Simulation summary

Task: estimate the MVS result for Hf2ZrNi (P4/mmm, #123).
Answer: electronic density of states near the Fermi level (within about 0.4 eV) 0.929 states/eV per atom

Q: What does v2-sregTM give for TiTa2Ge2 (P4/mbm, #127)?
A: The electronic density of states near the Fermi level (within about 0.2 eV) is 0.323 states/eV per atom.

Q: What does PBEsol give for a Pt-on-Zn substitution (site 1 of 2) in 4H-zinc sulfide (P6_3mc, #186) (site fraction 1/16) (remark: doubtful)?
A: The substitution energy E_sub is 2.9 eV.

Q: What does PBEsol give for the neutral Ag vacancy (site 1 of 3) in CoAg3Al3 (R3m, #160) (28-site supercell) (remark: doubtful: the cells may differ in a second way, such as a distortion that only some of them made, so their differences needn't come from the stated change)?
A: The largest displacement of a host atom is 0.209 Å.

Q: What does HSE06 give for an Ir-on-Ru substitution in NbRuNiAl (I-4m2, #119) (site fraction 1/8) (remark: doubtful: it includes the strain energy of another functional's geometry)?
A: The substitution energy E_sub is -0.3 eV.

Q: What does BEEF-vdW give for LaIrIn2 (010) (Cmcm, #63) (15.3 Å slab)?
A: The electron work function is 3.3 eV.

Task: estimate the r²SCAN+D3(BJ) result for a Te-on-Al substitution in alumina (Al2O3) (Pbcn, #60) (site fraction 1/16).
Answer: substitution energy E_sub 10.8 eV

Task: estimate the MS-B86bl result for DyAl3 (Pm-3m, #221).
Answer: calculated bandgap 0.0 eV

Q: What does LDA give for Ni12AlSi3 (P4/mmm, #123) (remark: doubtful: it includes the strain energy of another functional's geometry)?
A: The heat of formation is -0.5 eV atom⁻¹.

Q: What does r²SCAN+D3(BJ) give for ε-indium sulfide?
A: The calculated largest energy gap near the Fermi level is 1.113 eV and the calculated energy gap between occupied and unoccupied states is 1.113 eV.
In the lab, In2S3 (beta, tetragonal, I41/amd) shows a band gap of 2.0 eV (single crystal, optical absorption).

Q: What does r2SCAN give for HfZr2Sc3CoBi2 (Amm2, #38)?
A: The mean atomic volume is 22 A^3/atom.

Q: What does PBEsol give for a neutral Si vacancy in MnP-type NiSi (Pnma) (32-atom cell, Si-rich)?
A: The energy of formation is 2.2 eV.

Q: What does PBEsol give for a Se-on-P substitution in Sc6P2Te3S (P-1, #2) (site fraction 1/6)?
A: The electronic density of states near the Fermi level (within about 0.4 eV) is 0.452 states/eV per atom.

Q: What does HSEsol give for LaGa3 (010) (C2/m, #12) (10.6 Å slab) (remark: doubtful: it includes the strain energy of another functional's geometry)?
A: The surface energy is 1.1 J/m².

Task: estimate the optPBE-vdW result for TaIrSi (Pnma, #62).
Answer: electronic density of states near the Fermi level (within about 0.4 eV) 0.316 states/eV per atom

Task: estimate the PBEsol result for the neutral Ge vacancy in Sc2RhGeSi (C2/m, #12) (30-site supercell).
Answer: electronic density of states near the Fermi level (within about 0.4 eV) 0.663 states/eV per atom

Q: What does r2SCAN give for the (001) facet of lead sesquioxide (Pb2O3) (P2_1/c, #14) (10.8 Å slab)?
A: The ionization potential (IP) is 5.9 eV.

Task: estimate the HSE06 result for the (100) surface of YNiGe2 (Cmcm) (4.0 Å film).
Answer: calculated bandgap 0.0 eV

Q: What does LDA give for a two-dimensional structure of Pt2SSe2Te (P2_1, #4) (4-layer slab)?
A: The calculated smallest direct gap is 0.430 eV.

Q: What does vdW-DF2 give for Mg4La2PtAg (110) (Amm2, #38) (3.9 Å slab) (remark: doubtful: it includes the strain energy of another functional's geometry)?
A: The surface energy is 0.8 J/m².

Task: estimate the r²SCAN+D3(BJ) result for neutral antisite Ti on the Te sublattice (site 4 of 5) in HfTi4Te10 (P-3m1, #164) (45-site supercell).
Answer: electronic density of states near the Fermi level (within about 0.4 eV) 0.587 states/eV per atom

Task: estimate the WC result for the (110) facet of gallium tantalate (GaTaO4) (C2/m, #12) (10.8 Å slab).
Answer: ionization potential (IP) 7.0 eV

Q: What does r²SCAN+D3(BJ) give for Ti2Pt3S5Se5 (Cm, #8)?
A: The mean atomic volume is 21 A^3/atom.

Task: estimate the TASK result for the neutral Nb vacancy in HfNbSeTe3 (Pm, #6) (24-site supercell).
Answer: electronic density of states near the Fermi level (within about 0.4 eV) 0.377 states/eV per atom